- A-type praseodymium(III) oxide (#164), geometry optimized with r2SCAN: r²SCAN with independent particles and HSE06's gap, where absorption reaches 1 per μm (remark: by direct transitions alone, 0.59 eV above the indirect gap; 4f levels left out) calculated optical energy gap 5.77 eV; vs observed: optical gap 3.9 eV (at an unstated temperature, on a single crystal)
- orthorhombic beryllium silicon nitride: RPBE elastic constant C33 484 GPa, elastic constant C44 151 GPa, elastic constant C66 176 GPa
- spinel LiTi2O4: MS2 (remark: without LO-TO splitting) highest-frequency Γ mode without LO–TO splitting 638 cm⁻¹; vs observed: LiTi2O4 (Fd-3m): highest zone-centre phonon 625.4 cm⁻¹ (film, 294 K, polarised Raman scattering)
- B2 TiCo (#221): RPBE K0 154 GPa; vs observed: bulk modulus 154 GPa
- wurtzite magnesium telluride (#186): hybrid DFT (HSE06) length of lattice vector a 4.585 Å, c-axis length 7.431 Å; vs observed: a = 4.52, c = 7.33 Å (wurtzite)
- orthorhombic SiP (Cmc21), on the r2SCAN+rVV10 structure: CAM-B3LYP calculated min. direct gap 4.71 eV; vs observed: band gap 1.71 eV
- gadolinium aluminate perovskite (#62): r²SCAN0 local spin moment on Gd 6.90 Bohr magnetons; vs observed: ordered moment 6.1 μB (for Gd, below 0.83 of the Néel temperature, neutron diffraction)
- skutterudite EuRu4Sb12: B3LYP length of lattice vector a 9.458 Å; vs observed: a = 9.282 Å (X-ray diffraction)
- CaB3O3(OH)5·4H2O (#14): PBE0 E_f -1.62 eV per atom
- calcium iodide (CaI2) (#164): r²SCAN0 calculated min. direct gap 6.33 eV
- Cs2AgBiCl6 double perovskite (Fm-3m): r²SCAN-L length of lattice vector a 10.811 Å; vs observed: a = 10.751 Å (single crystal, 293 K, single-crystal X-ray diffraction)
- LiClO4 (Pnma): MACE-MPA-0 (a learned potential that was trained on PBE), at its own relaxed structure and not DFT's volume 12.8 A^3/atom; vs observed: volume 12.05 Å³/atom (diffraction)
- scheelite strontium tungstate (#88): rev-vdW-DF2 length of lattice vector a 5.433 Å, c-axis length 11.964 Å; vs observed: a = 5.411, c = 11.924 Å (tetragonal)
- Sc5Ga3 (#193): RPBE volume 21.9 A^3/atom
- β-cobalt aluminide: AM05 K0 195 GPa; vs observed: bulk modulus 162 GPa
- Na2Ga2GeS6 (#43), geometry optimized with r2SCAN: hybrid DFT (HSE06) calculated min. direct gap 3.86 eV; vs observed: band gap 3.1 eV (orthorhombic)
- MoPt2-type VPt2 (Immm): DFT (LDA) magnetic moment per atom 0.00 μB/atom
- tetragonal KO2 (I4/mmm): DFT (PBE) c-axis length 6.770 Å; vs observed: a = 4.033, c = 6.699 Å (X-ray diffraction)
- silicon (Si): DFT (PBEsol) K0 94 GPa; vs observed: bulk modulus 98 GPa (cubic diamond, 298 K)
- potassium trihydrogen selenite (KH3Se2O6) (#60), lattice parameters and atomic positions from r2SCAN+rVV10: hybrid DFT (HSE06) calculated min. direct gap 6.08 eV; vs observed: optical gap 4.9 eV (single crystal, 298 K, approximate value, optical absorption edge)
- LiBO2 (P21/c): PBE0 calculated energy gap 7.87 eV; vs observed: optical gap 7.56 eV (vacuum-UV transmission cutoff)
- NaV2O5 (Pmmn): r²SCAN+D3 calculated min. direct gap 0.91 eV; vs observed: optical gap 0.9 eV (single crystal, 300 K, ellipsometry)
- SnP2S6 (#146): optB88-vdW volume 23.0 A^3/atom
- MnWO4 (P2/c): hybrid DFT (HSE06) (remark: the highest polar mode's) zone-centre transverse optical phonon frequency 877 cm⁻¹